First-principles data

crystal; space group; system; method; remark; result; observed
(11-20) trigonal Al3As2Sb surface; P3m1, trigonal; 6.2-Å-thick slab; PBE; -; ionization potential (IP) 5.12 eV; -
orthorhombic Ti2N2O; Cmc21, orthorhombic; -; PBE; -; bulk modulus K 101 GPa; -
(11-20) ferroelectric lithium niobate surface; R3c, rhombohedral; 7.8-Å-thick slab; r²SCAN; -; ionization potential (IP) 7.52 eV; -
(11-20) O3-sodium cobalt oxide surface; R-3m, rhombohedral; 4.4-Å-thick slab; revPBE; doubtful: it includes the strain energy of another functional's geometry; surface formation energy 1.37 J m⁻²; -
ScInGa2O6; P-3m1; -; SevenNet-l3i5 (machine-learned potential); -; min. optical phonon freq. at Γ (imag. as negative) 93.40 1/cm; -
(100) tetragonal BaMgSi surface; P4/nmm, tetragonal; 6.9-Å-thick slab; rev-vdW-DF2; doubtful: it includes the strain energy of another functional's geometry; surface formation energy 0.92 J m⁻²; -
tetragonal MoGeSi; I4mm, tetragonal; -; PBE; -; formation energy per atom -0.29 eV per atom; -
rhombohedral ZnSiN2 (zinc silicon nitride); R3m, rhombohedral; point defect Si_N (q = 0) (next to 3 Si and 1 Zn), 28-atom supercell, referenced to the pure elements; SevenNet-l3i5 (machine-learned potential); -; formation energy 4.30 eV; -
(0001) rhombohedral indium oxide surface; -; 9.7-Å-thick slab; MS2; -; conduction band minimum below the vacuum level 4.92 eV; In2O3 (Ia-3): electron affinity 4.3 eV
(100) monoclinic Co2Al5 surface; C2/m, monoclinic; 12.6-Å-thick slab; PBE; -; surface formation energy 1.53 J m⁻²; -
orthorhombic KLaTi2O6; Amm2, orthorhombic; point defect V_Ti (q = 0), calculated in a cell of 40 atoms; HSE06; -; "theoretical widest gap in the density of states around E_F 1.333 eV; theoretical energy separation between the highest filled and lowest empty states 0.000 eV; net μ_spin per cell 4 μB; highest spin moment of any atom 0.916 μB"; -
Si5GeN8; I-4; -; PBEsol; -; ΔE_mix vs. I-43d Ge3N4 and I-43d Si3N4 3.392 meV per atom; -
trigonal ordered ZrS1.5Se0.5; P3m1, trigonal; point defect Se_S (q = 0) (site 3 of 3), 54-atom supercell, referenced to the pure elements; PET-MAD-S 1.6+D3(BJ) (machine-learned potential); -; formation energy 0.50 eV; -
BaCu2As2; I4/mmm; (101) surface, 3.9 Å film; PBE; -; workfunction 4.33 eV; -
VPBr; P3m1; sheet, 2 layers; optB88-vdW; -; magnetic moment per atom 0.33 μB/atom; -
(110) orthorhombic BPC2 surface; P2221, orthorhombic; 11.4-Å-thick slab; vdW-DF-cx; -; conduction band minimum below the vacuum level 4.70 eV; -
Al3BN4; -; ultrathin sheet; HSEsol; -; conduction band minimum below the vacuum level 2.12 eV; -
Bi2Te3; R-3m; -; optB86b-vdW; -; theoretical E_g 0.23 eV; band gap 0.15 eV (rhombohedral tetradymite, spectroscopy)
cubic Ru (ruthenium); Fm-3m, cubic; (111) face, 6.5-Å-thick slab; PBEsol; -; DOS near E_F (about ±0.2 eV) 0.967 states/eV per atom; -
rhombohedral Al2InGaO6; R3, rhombohedral; -; PBEsol; -; bulk modulus K 206 GPa; -
(110) orthorhombic TiNbGe4 surface; F222, orthorhombic; 6.5-Å-thick slab; r²SCAN; -; DOS near E_F (about ±0.2 eV) 0.456 states/eV per atom; -
Ba2IrO4; -; (001)-oriented film, roughly 13 angstroms thick, using the ordered phase's crystallographic axes, outermost barium atoms replaced by lead; PBEsol; -; workfunction 3.95 eV; -
zinc-blende ZnS; F-43m; (110) surface, 11.6 Å film; r²SCAN; -; "average nearest-neighbor distance 2.289 angstrom; slab thickness between the outermost nuclei 9.787 angstrom; min. internuclear distance 2.252 angstrom"; -
AlIn3GaP5; Pm; -; MACE-MPA-0+D3(BJ) (machine-learned potential); -; bulk modulus K 81 GPa; -
monoclinic Cu2PbO2; C2/c, monoclinic; point defect Zn_Cu (site 2 of 2), 25% Zn doping; LDA; -; "theoretical widest gap in the density of states around E_F 0.341 eV; theoretical energy separation between the highest filled and lowest empty states 0.000 eV"; undoped Cu2PbO2 (C2/c): band gap 1.7 eV (powder, optical measurement)
monoclinic ordered Cd0.4Zn0.6S; Cm, monoclinic; -; PBEsol; -; "unit-cell parameter a 6.761 angstrom; length of lattice vector b 3.904 angstrom; unit-cell parameter c 16.34 angstrom"; -
(11-20) trigonal Au3AgIn surface; P3m1, trigonal; 6.9-Å-thick slab; r²SCAN; -; workfunction 4.59 eV; -
SnBi2Te4; -; ultrathin sheet; WC; -; "theoretical widest gap in the density of states around E_F 0.804 eV; theoretical energy separation between the highest filled and lowest empty states 0.804 eV"; -
monoclinic GaAlB2N4; Cm, monoclinic; -; PBE+D3(BJ); -; electron band mass 0.73 m_0; -
(110) tetragonal MnZnS2 surface; P4/mmm, tetragonal; 9.8-Å-thick slab; r²SCAN; doubtful: it includes the strain energy of another functional's geometry; surface formation energy 0.29 J m⁻²; -
trigonal Mg4AsCl5; P31m, trigonal; -; PBEsol; -; "unit-cell parameter a 7.481 angstrom; unit-cell parameter c 5.135 angstrom"; -
monoclinic BiSbSeTe2; Pm, monoclinic; -; PBE+D3(BJ); -; theoretical direct band gap 0.211 eV; -